Computed values

| Crystal | Symmetry | System | Functional | Remark | Result | experimental value |
|---|---|---|---|---|---|---|
| In2GeTe | I-42d | temperature: 300 | Boltzmann equation in the hybrid HSE06 | k-mesh untested | mean lattice thermal conductivity at 300 K by the Boltzmann equation in HSE06 5.50 W/(m K); lattice thermal conductivity in its worst direction at 300 K by the Boltzmann equation in HSE06 5.09 W/(m K); ratio of the best direction's lattice thermal conductivity to the worst's at 300 K by the Boltzmann equation in HSE06 1.12 | - |
| rhombohedral BaTa₂O₃(PO₄)₂ | No. 167 | temperature: 300 | Boltzmann equation in the hybrid HSE06 | - | mean lattice thermal conductivity at 300 K by the Boltzmann equation in HSE06 1.24 W/(m K); lattice thermal conductivity in its worst direction at 300 K by the Boltzmann equation in HSE06 0.91 W/(m K); ratio of the best direction's lattice thermal conductivity to the worst's at 300 K by the Boltzmann equation in HSE06 1.55; mean width of the phonons, as a share of their frequency, at 300 K by the Boltzmann equation in HSE06 5.42 %; share of the lattice thermal conductivity that is tunnelling between modes at 300 K by the Boltzmann equation in HSE06 35.89 % | - |
| Al4CO4 | Cmc21 | temperature: 300 | Boltzmann equation in the hybrid HSE06 | - | mean lattice thermal conductivity at 300 K by the Boltzmann equation in HSE06 48.55 W/(m K); lattice thermal conductivity in its worst direction at 300 K by the Boltzmann equation in HSE06 37.91 W/(m K); ratio of the best direction's lattice thermal conductivity to the worst's at 300 K by the Boltzmann equation in HSE06 1.60; mean width of the phonons, as a share of their frequency, at 300 K by the Boltzmann equation in HSE06 0.39 %; share of the lattice thermal conductivity that is tunnelling between modes at 300 K by the Boltzmann equation in HSE06 0.50 % | - |
| monoclinic Lu₂ZrO₅ | No. 12 | temperature: 300 | Boltzmann equation in the hybrid HSE06 | - | mean lattice thermal conductivity at 300 K by the Boltzmann equation in HSE06 3.63 W/(m K); lattice thermal conductivity in HSE06 at 300 K in the worst direction 3.04 W/(m K); ratio of the best direction's lattice thermal conductivity to the worst's at 300 K by the Boltzmann equation in HSE06 1.36; mean width of the phonons, as a share of their frequency, at 300 K by the Boltzmann equation in HSE06 2.80 %; share of the lattice thermal conductivity that is tunnelling between modes at 300 K by the Boltzmann equation in HSE06 14.00 % | - |
| Ag2CdSiTe4 | I-42m | temperature: 300 | Boltzmann equation in the hybrid HSE06 | - | mean lattice thermal conductivity at 300 K by the Boltzmann equation in HSE06 1.26 W/(m K); lattice thermal conductivity in its worst direction at 300 K by the Boltzmann equation in HSE06 1.12 W/(m K); ratio of the best direction's lattice thermal conductivity to the worst's at 300 K by the Boltzmann equation in HSE06 1.18; mean width of the phonons, as a share of their frequency, at 300 K by the Boltzmann equation in HSE06 4.30 %; share of the lattice thermal conductivity that is tunnelling between modes at 300 K by the Boltzmann equation in HSE06 7.37 % | - |
| CdGa4As4S | R3m | temperature: 300 | Boltzmann equation in the hybrid HSE06 | - | mean lattice thermal conductivity at 300 K by the Boltzmann equation in HSE06 17.00 W/(m K); lattice thermal conductivity in its worst direction at 300 K by the Boltzmann equation in HSE06 10.24 W/(m K); ratio of the best direction's lattice thermal conductivity to the worst's at 300 K by the Boltzmann equation in HSE06 1.99; mean width of the phonons, as a share of their frequency, at 300 K by the Boltzmann equation in HSE06 0.68 %; share of the lattice thermal conductivity that is tunnelling between modes at 300 K by the Boltzmann equation in HSE06 0.63 % | - |
| tetragonal CuIn₂AsTe₂ | No. 119 | temperature: 300 | Boltzmann equation in the hybrid HSE06 | - | mean lattice thermal conductivity at 300 K by the Boltzmann equation in HSE06 8.04 W/(m K); lattice thermal conductivity in its worst direction at 300 K by the Boltzmann equation in HSE06 5.93 W/(m K); ratio of the best direction's lattice thermal conductivity to the worst's at 300 K by the Boltzmann equation in HSE06 1.53; mean width of the phonons, as a share of their frequency, at 300 K by the Boltzmann equation in HSE06 1.36 %; share of the lattice thermal conductivity that is tunnelling between modes at 300 K by the Boltzmann equation in HSE06 0.83 % | - |
| monoclinic ordered CuGaTe₁.₅Se₀.₅ | No. 5 | temperature: 300 | Boltzmann equation in the hybrid HSE06 | - | mean lattice thermal conductivity at 300 K by the Boltzmann equation in HSE06 7.50 W/(m K); lattice thermal conductivity in its worst direction at 300 K by the Boltzmann equation in HSE06 7.11 W/(m K); ratio of the best direction's lattice thermal conductivity to the worst's at 300 K by the Boltzmann equation in HSE06 1.13; mean width of the phonons, as a share of their frequency, at 300 K by the Boltzmann equation in HSE06 1.54 %; share of the lattice thermal conductivity that is tunnelling between modes at 300 K by the Boltzmann equation in HSE06 1.13 % | - |
| monoclinic Mg₂HgSe₃ | No. 9 | temperature: 300 | Boltzmann equation in the hybrid HSE06 | - | mean lattice thermal conductivity at 300 K by the Boltzmann equation in HSE06 1.84 W/(m K); lattice thermal conductivity in its worst direction at 300 K by the Boltzmann equation in HSE06 1.58 W/(m K); ratio of the best direction's lattice thermal conductivity to the worst's at 300 K by the Boltzmann equation in HSE06 1.33; mean width of the phonons, as a share of their frequency, at 300 K by the Boltzmann equation in HSE06 2.23 % | - |
| orthorhombic AgPtAsS₂ | No. 36 | temperature: 300 | Boltzmann equation in the hybrid HSE06 | - | mean lattice thermal conductivity at 300 K by the Boltzmann equation in HSE06 2.05 W/(m K); lattice thermal conductivity in its worst direction at 300 K by the Boltzmann equation in HSE06 0.75 W/(m K); ratio of the best direction's lattice thermal conductivity to the worst's at 300 K by the Boltzmann equation in HSE06 4.15; mean width of the phonons, as a share of their frequency, at 300 K by the Boltzmann equation in HSE06 2.54 %; share of the lattice thermal conductivity that is tunnelling between modes at 300 K by the Boltzmann equation in HSE06 4.45 % | - |
| tetragonal Ag₂HgGeTe₄ | No. 82 | temperature: 300 | Boltzmann equation in the hybrid HSE06 | - | mean lattice thermal conductivity at 300 K by the Boltzmann equation in HSE06 0.769 W/(m K); lattice thermal conductivity in its worst direction at 300 K by the Boltzmann equation in HSE06 0.76 W/(m K); ratio of the best direction's lattice thermal conductivity to the worst's at 300 K by the Boltzmann equation in HSE06 1.01; mean width of the phonons, as a share of their frequency, at 300 K by the Boltzmann equation in HSE06 5.79 %; share of the lattice thermal conductivity that is tunnelling between modes at 300 K by the Boltzmann equation in HSE06 10.71 % | - |
| wolframite-type ScTaO₄ | No. 13 | temperature: 300 | Boltzmann equation in the hybrid HSE06 | - | mean lattice thermal conductivity at 300 K by the Boltzmann equation in HSE06 9.67 W/(m K); lattice thermal conductivity in its worst direction at 300 K by the Boltzmann equation in HSE06 7.01 W/(m K); ratio of the best direction's lattice thermal conductivity to the worst's at 300 K by the Boltzmann equation in HSE06 1.72; mean width of the phonons, as a share of their frequency, at 300 K by the Boltzmann equation in HSE06 1.55 %; share of the lattice thermal conductivity that is tunnelling between modes at 300 K by the Boltzmann equation in HSE06 4.02 % | - |
| orthorhombic SrSi₆N₈ | No. 44 | temperature: 300 | Boltzmann equation in the hybrid HSE06 | - | mean lattice thermal conductivity at 300 K by the Boltzmann equation in HSE06 12.99 W/(m K); mean width of the phonons, as a share of their frequency, at 300 K by the Boltzmann equation in HSE06 0.99 %; share of the lattice thermal conductivity that is tunnelling between modes at 300 K by the Boltzmann equation in HSE06 2.83 % | - |
| orthorhombic Sn₃Se₄ | No. 55 | temperature: 300 | Boltzmann equation in the hybrid HSE06 | k-mesh untested | mean lattice thermal conductivity at 300 K by the Boltzmann equation in HSE06 1.54 W/(m K); lattice thermal conductivity in HSE06 at 300 K in the worst direction 0.89 W/(m K); ratio of the lattice thermal conductivity in HSE06 at 300 K in the best direction to that in the worst 2.68 | - |
| chalcopyrite CuGaTe₂ | - | temperature: 300 | Boltzmann equation in the hybrid HSE06 | - | mean lattice thermal conductivity at 300 K by the Boltzmann equation in HSE06 9.88 W/(m K); lattice thermal conductivity in its worst direction at 300 K by the Boltzmann equation in HSE06 9.71 W/(m K); ratio of the best direction's lattice thermal conductivity to the worst's at 300 K by the Boltzmann equation in HSE06 1.05; mean width of the phonons, as a share of their frequency, at 300 K by the Boltzmann equation in HSE06 1.07 %; share of the lattice thermal conductivity that is tunnelling between modes at 300 K by the Boltzmann equation in HSE06 1.25 % | thermal conductivity 0.064 W/(cm K) (chalcopyrite) |
| orthorhombic Ga₂GeO₅ | No. 58 | temperature: 300 | Boltzmann equation in the hybrid HSE06 | - | mean lattice thermal conductivity at 300 K by the Boltzmann equation in HSE06 4.29 W/(m K); lattice thermal conductivity in its worst direction at 300 K by the Boltzmann equation in HSE06 3.13 W/(m K); ratio of the best direction's lattice thermal conductivity to the worst's at 300 K by the Boltzmann equation in HSE06 1.73; mean width of the phonons, as a share of their frequency, at 300 K by the Boltzmann equation in HSE06 3.20 %; share of the lattice thermal conductivity that is tunnelling between modes at 300 K by the Boltzmann equation in HSE06 13.00 % | - |
| monoclinic TiGe₂O₆ | No. 15 | temperature: 300 | Boltzmann equation in the hybrid HSE06 | - | mean lattice thermal conductivity at 300 K by the Boltzmann equation in HSE06 4.36 W/(m K); lattice thermal conductivity in its worst direction at 300 K by the Boltzmann equation in HSE06 3.39 W/(m K); ratio of the best direction's lattice thermal conductivity to the worst's at 300 K by the Boltzmann equation in HSE06 1.77; mean width of the phonons, as a share of their frequency, at 300 K by the Boltzmann equation in HSE06 2.15 %; share of the lattice thermal conductivity that is tunnelling between modes at 300 K by the Boltzmann equation in HSE06 9.98 % | - |
| hexagonal YNbN₂ | No. 194 | temperature: 300 | Boltzmann equation in the hybrid HSE06 | - | mean lattice thermal conductivity at 300 K by the Boltzmann equation in HSE06 94.56 W/(m K); lattice thermal conductivity in its worst direction at 300 K by the Boltzmann equation in HSE06 64.27 W/(m K); ratio of the best direction's lattice thermal conductivity to the worst's at 300 K by the Boltzmann equation in HSE06 1.71; mean width of the phonons, as a share of their frequency, at 300 K by the Boltzmann equation in HSE06 0.26 %; share of the lattice thermal conductivity that is tunnelling between modes at 300 K by the Boltzmann equation in HSE06 0.07 % | - |
| monoclinic SrFeTeO₆ | No. 5 | temperature: 300 | Boltzmann equation in the hybrid HSE06 | without scattering by spins | mean lattice thermal conductivity at 300 K by the Boltzmann equation in HSE06 6.24 W/(m K); lattice thermal conductivity in its worst direction at 300 K by the Boltzmann equation in HSE06 3.90 W/(m K); ratio of the best direction's lattice thermal conductivity to the worst's at 300 K by the Boltzmann equation in HSE06 1.91 | - |
| triclinic Ag₃Cu₃P₂S₈ | No. 1 | temperature: 300 | Boltzmann equation in the hybrid HSE06 | - | mean lattice thermal conductivity at 300 K by the Boltzmann equation in HSE06 0.69 W/(m K); lattice thermal conductivity in its worst direction at 300 K by the Boltzmann equation in HSE06 0.62 W/(m K); ratio of the best direction's lattice thermal conductivity to the worst's at 300 K by the Boltzmann equation in HSE06 1.21; mean width of the phonons, as a share of their frequency, at 300 K by the Boltzmann equation in HSE06 7.02 % | - |
| tetragonal ordered Mg₀.₄Hg₀.₂Zn₀.₄Se | No. 119 | temperature: 300 | Boltzmann equation in the hybrid HSE06 | - | mean lattice thermal conductivity at 300 K by the Boltzmann equation in HSE06 3.05 W/(m K); lattice thermal conductivity in its worst direction at 300 K by the Boltzmann equation in HSE06 1.30 W/(m K); ratio of the best direction's lattice thermal conductivity to the worst's at 300 K by the Boltzmann equation in HSE06 3.02; mean width of the phonons, as a share of their frequency, at 300 K by the Boltzmann equation in HSE06 2.30 %; share of the lattice thermal conductivity that is tunnelling between modes at 300 K by the Boltzmann equation in HSE06 4.00 % | - |
| rhombohedral MgScAlO₄ | No. 160 | temperature: 300 | Boltzmann equation in the hybrid HSE06 | - | mean lattice thermal conductivity at 300 K by the Boltzmann equation in HSE06 24.40 W/(m K); lattice thermal conductivity in its worst direction at 300 K by the Boltzmann equation in HSE06 19.39 W/(m K); ratio of the best direction's lattice thermal conductivity to the worst's at 300 K by the Boltzmann equation in HSE06 1.39; mean width of the phonons, as a share of their frequency, at 300 K by the Boltzmann equation in HSE06 1.34 %; share of the lattice thermal conductivity that is tunnelling between modes at 300 K by the Boltzmann equation in HSE06 1.40 % | MgScAlO4 (R-3m): thermal conductivity 6.2 W/(m K) (295 K, dc heated bar) |
| BaSrCoN2 | C2/m | temperature: 300 | Boltzmann equation in the hybrid HSE06 | without scattering by spins, k-mesh untested | mean lattice thermal conductivity at 300 K by the Boltzmann equation in HSE06 3.38 W/(m K); lattice thermal conductivity in its worst direction at 300 K by the Boltzmann equation in HSE06 2.56 W/(m K); ratio of the best direction's lattice thermal conductivity to the worst's at 300 K by the Boltzmann equation in HSE06 1.60 | - |
| cubic PbCd₆O₈ | No. 225 | temperature: 300 | Boltzmann equation in the hybrid HSE06 | - | mean lattice thermal conductivity at 300 K by the Boltzmann equation in HSE06 3.16 W/(m K); lattice thermal conductivity in its worst direction at 300 K by the Boltzmann equation in HSE06 3.16 W/(m K); ratio of the best direction's lattice thermal conductivity to the worst's at 300 K by the Boltzmann equation in HSE06 1.00; mean width of the phonons, as a share of their frequency, at 300 K by the Boltzmann equation in HSE06 6.94 %; share of the lattice thermal conductivity that is tunnelling between modes at 300 K by the Boltzmann equation in HSE06 15.63 % | - |